Simulation summary

According to optB86b-vdW, BaCuTeF in No. 129 has a calculated smallest direct band-gap energy Eg,dir of 0.93 eV. Experimentally, it has a band gap of 2.3 eV (P4/nmm, 298 K, bulk).

According to mTASK, Li₂PbGeS₄ in No. 121 (structure from r2SCAN relaxation) has a calculated smallest direct band-gap energy Eg,dir of 3.81 eV.

According to B3LYP, Cs2MgSn3Se8 in P212121 (remark: it relaxed far from the starting structure) has a calculated smallest direct band-gap energy Eg,dir of 2.73 eV. In the lab, it shows a band gap of 1.92 eV (orthorhombic).

According to r²SCAN+D4, lithium fluoride (LiF) in No. 225 has a calculated smallest direct band-gap energy Eg,dir of 10.40 eV. As measured, LiF (Fm-3m) has a band gap of 13.6 eV (direct).

According to evGW0, rock-salt strontium selenide (r2SCAN+rVV10 optimized structure) has a calculated smallest direct band-gap energy Eg,dir of 4.86 eV. In the lab, it shows a smallest direct gap of 4.47 eV (NaCl structure, 2 K, at X).

According to B3LYP, La₄FeSb₂Se₁₀ in No. 57 (r2SCAN+rVV10 optimized structure) has a calculated smallest direct band-gap energy Eg,dir of 2.07 eV.

At the B3LYP level, Hg3AsS4Cl in P63mc (remark: it relaxed far from the starting structure) shows a calculated smallest direct band-gap energy Eg,dir of 2.98 eV.

At the HSE06 level, orthorhombic silicon diselenide shows a calculated smallest direct band-gap energy Eg,dir of 3.57 eV.

According to HSE06, antifluorite sodium telluride has a calculated smallest direct band-gap energy Eg,dir of 2.88 eV.

According to PBE0, Cu3N in Pm-3m has a calculated smallest direct band-gap energy Eg,dir of 2.34 eV. Measurements on Cu3N (Pm-3m) find a smallest direct gap of 1.77 eV (direct Tauc gap, N-rich film sputtered in N2+Ar at 3.5 Pa, surface oxidised, transmission).

According to r²SCAN+rVV10, corrected for spin-orbit coupling, α-germanium telluride has a calculated smallest direct band-gap energy Eg,dir of 0.70 eV.

According to an optimally tuned hybrid with spin-orbit coupling, Ba₆Al₄(B₆O₁₃)(B₆O₁₄)(BO₃)₂ in No. 2 (structure from r2SCAN relaxation) has a calculated smallest direct band-gap energy Eg,dir of 8.09 eV.

At the HISS level, carbon (C) in No. 227 (structure from r2SCAN relaxation) shows a calculated smallest direct band-gap energy Eg,dir of 7.78 eV. As measured, it has a smallest direct gap of 7.12 eV (diamond, natural diamond, onset of direct absorption, optical absorption).

At the HSE06+D3 level, orthorhombic zinc germanium nitride shows a calculated smallest direct band-gap energy Eg,dir of 3.44 eV. Experiment gives it a band gap of 3.3 eV (orthorhombic).

At the r²SCAN0 level, monoclinic lithium zirconate shows a calculated smallest direct band-gap energy Eg,dir of 6.76 eV. Measurements on it find a smallest direct gap of 5.5 eV (powder, UV-vis diffuse reflectance).

At the PBE0 level, beta-cadmium tellurite (structure from r2SCAN relaxation) shows a calculated smallest direct band-gap energy Eg,dir of 4.65 eV.

According to CAM-B3LYP, vanadium(III) oxychloride (VOCl) in No. 59 (using the Hubbard-U-corrected r2SCAN-rVV10 structure) has a calculated smallest direct band-gap energy Eg,dir of 6.64 eV. When VOCl (Pmmn) is measured, the band gap is 2.1 eV.

According to B3LYP, α-copper(I) thiocyanate (structure from r2SCAN relaxation) has a calculated smallest direct band-gap energy Eg,dir of 4.08 eV. In the lab, CuSCN (rhombohedral beta-CuSCN, R3m) shows a smallest direct gap of 3.84 eV (film, UV-vis absorption).

According to PBE0, NbF5 in C2/m (remark: it relaxed far from the starting structure) has a calculated smallest direct band-gap energy Eg,dir of 8.01 eV.

According to r²SCANh, K₃NaSn₃Se₈ in No. 125 (r2SCAN+rVV10 optimized structure) has a calculated smallest direct band-gap energy Eg,dir of 2.43 eV.

At the r²SCAN+D4 level, lithium iodate (LiIO₃) in No. 173 shows a calculated smallest direct band-gap energy Eg,dir of 4.32 eV.

According to revPBE+D3, Cs₃Bi₂I₆Cl₃ in No. 164 has a calculated smallest direct band-gap energy Eg,dir of 2.10 eV. When Cs3Bi2I6Cl3 (P-3m1) is measured, the optical gap is 2.07 eV.

At the r²SCAN+D3 level, Na₂Ti₂As₂O in No. 139 shows a calculated smallest direct band-gap energy Eg,dir of 0.31 eV.

At the B3LYP level, NaSb in No. 14 shows a calculated smallest direct band-gap energy Eg,dir of 1.43 eV. Experimentally, it has a band gap of 0.82 eV.

According to DD-RSH-CAM with spin-orbit coupling, defect chalcopyrite cadmium thiogallate (structure from r2SCAN relaxation) has a calculated smallest direct band-gap energy Eg,dir of 3.89 eV. Experimentally, it has a smallest direct gap of 3.25 eV (thiogallate, 300 K, forbidden transition, optical).

According to r²SCAN0, Rb(H₂SeO₃)(HSeO₃) in No. 19 has a calculated smallest direct band-gap energy Eg,dir of 6.86 eV. As measured, it has an optical gap of 4.84 eV (single crystal, 293 K, optical absorption edge).

At the r²SCAN+U level, Ba₂CuTeO₆ in No. 12 shows a calculated smallest direct band-gap energy Eg,dir of 1.92 eV.

At the MS2 level, chromium(II) fluoride (CrF₂) in No. 14 shows a calculated smallest direct band-gap energy Eg,dir of 2.25 eV.

According to PBE, dithallium tritelluride (Tl₂Te₃) in No. 9 has a calculated smallest direct band-gap energy Eg,dir of 0.62 eV. Experimentally, Tl2Te3 (C2/c) has a band gap of 0.7 eV.

At the DD-RSH-CAM with spin-orbit coupling level, defect chalcopyrite mercury gallium selenide (r2SCAN+rVV10 optimized structure) shows a calculated smallest direct band-gap energy Eg,dir of 2.11 eV. When it is measured, the smallest direct gap is 1.95 eV (thiogallate, 300 K, optical).

At the HISS level, Tl2S in R3 (on the r2SCAN+rVV10 structure) shows a calculated smallest direct band-gap energy Eg,dir of 1.62 eV. Experiment gives it a band gap of 1.12 eV (anti-CdI2-type superstructure, optical absorption).

At the r²SCAN0 level, Ba₂V₂Te₂O₁₁ in No. 11 shows a calculated smallest direct band-gap energy Eg,dir of 5.70 eV.